Computed values

Crystal, Space group, Case, Functional, Remark, Theoretical VBM–CBM gap [eV], measured
ordered PbSe0.8Te0.2, R3m, -, r²SCAN, -, 1.2, -
Ga2O5SrZn, C2, -, evGW@r²SCAN, -, 4.4, -
ilmenite-type GeMgO3, -, "+1% uniaxial strain along [0001], other dimensions held", HSE, -, 5.8, "unstrained GeMgO3 (Pbca): optical gap 5.68 eV (polycrystal, 295 K, diffuse reflectance)"
IrNbW2, Ama2, -, HSE, -, 0.0, -
AgNaSe, Cmme, -, DD-RSH-CAM, -, 3.4, -
AlInN4Sc2, Pm, "+1.5% biaxial strain in the (010) plane, other dimensions held", HSE, -, 2.8, -
ordered Sn0.2Ge0.1Si0.7, R3m, -, HSE, -, 0.6, -
As2GeO5, Cmc21, -, HSE, -, 3.8, -
BeH2, I-42d, "-3.6% uniaxial strain along [100], other dimensions held", optB86b-vdW, -, 4.5, -
CsRb3TeHI, Imm2, -, DD-PBE0, -, 3.9, -
AlMo4W3, Pmmm, on the lattice of Ta4W3Al, HSE, -, 0.0, -
CsAcTeSe, R3m, +1% uniaxial strain along [11-20], HISS, -, 3.0, -
BiCdF6Li, P3, -, HSE, -, 6.0, -
KSbTe2, R-3m, -, r²SCAN, -, 1.0, -
Cd2Ge2AsP2Sb, C2, -, optB86b-vdW, doubtful: the gap is so narrow that the bands may be crossed or inverted, 0.0, -
MgAg2TiSe4, I-4, -, HSE, -, 2.1, -
AuInNiPd, Pmmm, -, GGA-PBEsol, -, 0.0, -
ordered Ge0.25Si0.75, R-3m, -, r²SCAN+rVV10, -, 0.7, -
Au3Sn, Pmmn, -, rev-vdW-DF2, -, 0.0, -
Au4HfMn, C2/m, -, HISS, -, 0.0, -
PbSiO3, Pm-3m, -3% biaxial strain in the (001) plane, DFT-LDA, -, 1.5, -
GaLi2Se4Tl, I-4, -, HISS, -, 2.5, -
BeLi2Se4Sn, I-4, -, r²SCAN+SOC, -, 2.2, -
C2CrNb, Pmm2, -, r²SCAN+rVV10, -, 0.0, -